Calculated properties

Within AM05, Ag3Cu3Sn2 [P-6m2, hexagonal] is found to have a volume of 16.1 Å³/atom.

Within MACE-MPA-0 (machine-learned potential), Pd3Rh [Pm-3m] is found to have a volume of 15.1 Å³/atom.

Ag2InGaTe4 [I-4, tetragonal] was studied in PBE, where its volume equals 33.9 Å³/atom.

In the lab, unstrained Al (Fm-3m) shows a volume of 16.41 Å³/atom (diffraction). Al [Fm-3m] (+1% uniaxial strain along [110]) was studied in r²SCAN, where its volume equals 16.0 Å³/atom.

InAl2P2As [I-4m2, tetragonal] (ε_biax = +1.5% in the (001) plane) was studied in GFN1-xTB (tight binding), where its volume equals 23.0 Å³/atom.

In experiments on ScPO4 (I41/amd), the volume is 10.43 Å³/atom (diffraction). Within PBE, xenotime-type ScPO4 is found to have a volume of 10.8 Å³/atom.

Experiment gives NiAl (Pm-3m) at ambient pressure a volume of 11.96 Å³/atom (diffraction). B2 NiAl (P = 7.5 GPa) was studied in r²SCAN, where its volume equals 11.3 Å³/atom.

Measurements on CdTe (F-43m) find a volume of 34.01 Å³/atom (diffraction). zinc-blende CdTe [F-43m] was studied in LDA, where its volume equals 33.2 Å³/atom.

In the lab, Mg2La (Fd-3m) shows a volume of 28.27 Å³/atom (diffraction). Within PBEsol, Mg2La [Fd-3m, cubic] is found to have a volume of 27.2 Å³/atom.

As measured, K2PtCl6 (Fm-3m) has a volume of 25.18 Å³/atom (98 K, diffraction). Within PBEsol, antifluorite K2PtCl6 [Fm-3m, cubic] is found to have a volume of 25.4 Å³/atom.

In2BAsSb2 [I-4m2, tetragonal] was studied in PBEsol, where its volume equals 26.4 Å³/atom.

As measured, unstrained NaCl (Fm-3m) has a volume of 21.99 Å³/atom (293 K, diffraction). NaCl (ε_biax = +1.5% in the (001) plane) was studied in SevenNet-0+D3(BJ) (machine-learned potential), where its volume equals 22.2 Å³/atom.

Within PBE, AlB3P4 [P-43m, cubic] is found to have a volume of 14.0 Å³/atom.

When Pt3Sn (Pm-3m) at ambient pressure is measured, the volume is 16.00 Å³/atom (diffraction). L12 Pt3Sn (P = 8 GPa) was studied in LDA, where its volume equals 15.4 Å³/atom.

In experiments on ZnSe (F-43m) at ambient pressure, the volume is 22.76 Å³/atom (diffraction). ZnSe (P = 0.5 GPa) was studied in PET-MAD-S 1.6 (machine-learned potential), where its volume equals 22.5 Å³/atom.

B2 CoAl [Pm-3m] was studied in PBE, where its volume equals 11.6 Å³/atom.

In the lab, GaN (P63mc) shows a volume of 11.52 Å³/atom (diffraction). GaN was studied in AM05, where its volume equals 11.3 Å³/atom.

Within PBEsol, NiRh3Al4 [Im-3m, cubic] is found to have a volume of 12.9 Å³/atom.

KTaS3 [Pm-3m, cubic] was studied in PBE, where its volume equals 22.8 Å³/atom.

TiNbCu2 [P-6m2] was studied in PBEsol, where its volume equals 14.3 Å³/atom.

Ti2CAs [R-3m, rhombohedral] was studied in MACE-MPA-0 (machine-learned potential), where its volume equals 13.3 Å³/atom.

In the lab, NbO (Pm-3m) at ambient pressure shows a volume of 12.44 Å³/atom (diffraction). NbO [Pm-3m] (at 1.5 GPa) was studied in PET-OMAD-S (machine-learned potential), where its volume equals 12.2 Å³/atom.

In the lab, HgF2 (Fm-3m) shows a volume of 14.17 Å³/atom (diffraction). Within SCAN, HgF2 [Fm-3m, cubic] is found to have a volume of 14.2 Å³/atom.

In the lab, unstrained ZnS (F-43m) shows a volume of 20.51 Å³/atom (diffraction). Within PW91, cubic ZnS (under uniaxial strain of -1.6% in the [111] direction) is found to have a volume of 20.0 Å³/atom.